Task: estimate the DFT (PBEsol) result for the (11-20) surface of MnFe2Ni (P-6m2) (3.7 Å film) (remark: doubtful: the cells may differ in a second way, such as a distortion that only some of them made, so their differences needn't come from the stated change).
Answer: net magnetic moment μ 2.02 μB/atom

Task: estimate the r2SCAN+rVV10 result for a (11$\bar{2}$0)-oriented surface of KMnVF$_6$ (P312) (8.2-Å-thick slab).
Answer: net magnetic moment μ 0.78 μB/atom

Q: What does r2SCAN meta-GGA give for PuSb (Fm-3m)?
A: The net magnetic moment μ is 2.50 μB/atom.
Experimentally, PuSb (Fm-3m) has a saturation moment per atom of 0.34 μB (single crystal, 5 K, SQUID magnetization).

Q: What does r2SCAN+rVV10 give for Ga4 Mn3 O12 Y1 (No. 204) (remark: not the ground state)?
A: The net magnetic moment μ is 0.60 μB/atom.

Q: What does HISS give for a (001)-oriented surface of YMoO$_3$ (Pnma) (10.4-Å-thick slab) (remark: not the ground state)?
A: The net magnetic moment μ is 0.60 μB/atom.

Task: estimate the HSE06 hybrid DFT result for a (100)-oriented surface of Ba$_2$Ag$_2$CoO$_2$Se$_2$ (I4/mmm) (8.1-Å-thick slab) (remark: doubtful: the cells may be in different spin or electronic states, so their differences needn't come from the stated change).
Answer: net magnetic moment μ 0.22 μB/atom

Task: estimate the DFT (PBEsol) result for MnFeGe (Cmcm).
Answer: net magnetic moment μ 0.90 μB/atom

Q: What does HSE06 hybrid DFT give for a (110)-oriented surface of Heusler Rh$_2$NiSn (4.3-Å-thick slab)?
A: The net magnetic moment μ is 0.55 μB/atom.

Task: estimate the r2SCAN meta-GGA result for a (100) film of TaNb2W2Mo (about 10 Å thick (on the ordered crystal's own axes), with Co for the outermost Mo).
Answer: net magnetic moment μ 0.14 μB/atom

Task: estimate the DFT (PBEsol) result for the (110) surface of LiTiFePt (F-43m) (8.3 Å film).
Answer: net magnetic moment μ 0.31 μB/atom

Task: estimate the DFT-LDA result for a (110)-oriented surface of Zr$_2$CrZn (P4/mmm) (11.5-Å-thick slab).
Answer: net magnetic moment μ 0.33 μB/atom

Q: What does HSE06+D3(BJ) give for Cu3AgBr2Cl6 (Cm) (remark: doubtful: a missing or small moment may come from starting with too little spin, or none)?
A: The net magnetic moment μ is 0.22 μB/atom.

Task: estimate the r2SCAN meta-GGA result for Sc2MnNiO6 (P21/c) (remark: not the ground state).
Answer: net magnetic moment μ 0.50 μB/atom

Q: What does r2SCAN+rVV10 give for CrClBr2 (C2/m)?
A: The net magnetic moment μ is 0.75 μB/atom.

Q: What does HSE06 hybrid DFT give for a (10$\bar{1}$1)-oriented film of Fe$_3$SnGe (~8 Å thick, indexed on the ordered crystal's axes, outermost Fe replaced by Os)?
A: The net magnetic moment μ is 1.39 μB/atom.

Task: estimate the r2SCAN meta-GGA result for Co$_2$FeIn (Immm).
Answer: net magnetic moment μ 1.38 μB/atom

Q: What does HISS give for a (001)-oriented surface of NaRuBi$_2$O$_6$ (P2$_1$/c) (16.0-Å-thick slab) (remark: not the ground state)?
A: The net magnetic moment μ is 0.30 μB/atom.

Task: estimate the vdW-DF-C09 result for a (110)-oriented surface of CoAg$_3$Cu$_2$ (C2/m) (10.3-Å-thick slab).
Answer: net magnetic moment μ 0.28 μB/atom

Q: What does r2SCAN meta-GGA give for a (110)-oriented surface of Ti$_4$Fe$_5$Al (P4/mmm) (6.2-Å-thick slab) (remark: doubtful)?
A: The net magnetic moment μ is 0.47 μB/atom.

Q: What does HLE17 give for Cr$_2$Cu$_2$SbS$_6$ (C2/m)?
A: The net magnetic moment μ is 0.45 μB/atom.

Task: estimate the BEEF-vdW result for NbCrC$_2$ (P4/mmm).
Answer: net magnetic moment μ 0.54 μB/atom

Task: estimate the r2SCAN meta-GGA result for FeIrB (Fdd2).
Answer: net magnetic moment μ 0.97 μB/atom

Q: What does PBEsol+SOC give for FeCo2Ni5 (Cmmm)?
A: The net magnetic moment μ is 1.13 μB/atom.

Q: What does rVV10 give for a sheet of ZrVSnSe6 (Cm) (1 layer)?
A: The net magnetic moment μ is 0.12 μB/atom.